- B3 HfN: PBE mean atomic volume 14.6 A^3/atom [expt.: HfN (Fm-3m): volume = 11.53 Å³/atom (diffraction)]
- PbTe, 2D sheet: SevenNet-l3i5 (machine-learned potential) ΔH_f -0.35 eV per atom
- monoclinic ordered YGa1.5Al1.5N4 (#6): SCAN calculated direct band gap 3.014 eV
- ZrSeTe, 2D sheet, +2% uniaxial strain in its plane, at right angles to a shortest lattice vector: PBEsol mean nearest-neighbour distance 2.736 angstrom, separation of the outermost nuclei along the surface normal 3.353 angstrom, distance from tellurium to the closest atom in its first coordination shell 2.896 angstrom, maximum first-shell bond length around tellurium 2.915 angstrom, in-plane transverse strain -0.424 %
- MoReTe4 (P-6m2): LDA near-Fermi-level density of states (DOS, window half-width ≈ 0.2 eV) 0.678 states/eV per atom, largest on-site spin moment 0.027 μB
- tetragonal ordered AgAl0.5Ga0.5S2 (#82): r²SCAN ΔH_f -0.78 eV per atom
- rhombohedral Li2Pd3SC8 (#166), on the lattice of Li2Pd3SO8: PBE near-Fermi-level density of states (DOS, window half-width ≈ 0.4 eV) 0.621 states/eV per atom
- tetragonal ordered In1.5Ga0.5AsBi (#115): LAK (remark: doubtful: it includes the strain energy of another functional's geometry) ΔH_f -0.25 eV per atom
- tetragonal CrN (#139): PET-OMat-S (machine-learned potential) polycrystalline shear modulus in the Voigt-Reuss-Hill approximation 135.2 GPa, aggregate Young's modulus Y (VRH) 330.2 GPa, VRH Poisson's ratio 0.221, longitudinal sound velocity v_l (polycrystalline) 7.784 km/s, transverse wave speed c_T in a polycrystalline solid 4.658 km/s, Debye temperature (elastic) 743.4 K [expt.: CrN (Fm-3m): Young's modulus = 400 GPa (298 K), Poisson's ratio = 0.22 (film)]
- InScO3 (C2/m): rSCAN mean atomic volume 12.7 A^3/atom
- cubic ScAl (#227): PBEsol near-Fermi-level density of states (DOS, window half-width ≈ 0.2 eV) 1.246 states/eV per atom, average band velocity magnitude at E_F 2.917 10⁵ m/s
- wurtzite SiGe (P63mc): WC (remark: doubtful: it includes the strain energy of another functional's geometry) energy per atom referenced to the P-6m2 structure -0.61 meV per atom
- orthorhombic TiNbSi2 (#47), -3% uniaxial strain along [010]: PBE calculated bandgap 0.00 eV
- β-Mg3As2 (#164), -2% biaxial strain in the (10-10) plane: PBE average electron effective mass 0.32 m0
- tetragonal K2PtH4 (#139): r²SCAN+rVV10 mean atomic volume 17.7 A^3/atom
- MgZn3Se4 (Pm-3m): PBE longitudinal sound velocity v_l (polycrystalline) 4.475 km/s, transverse wave speed c_T in a polycrystalline solid 2.454 km/s, Debye temperature (elastic) 301.1 K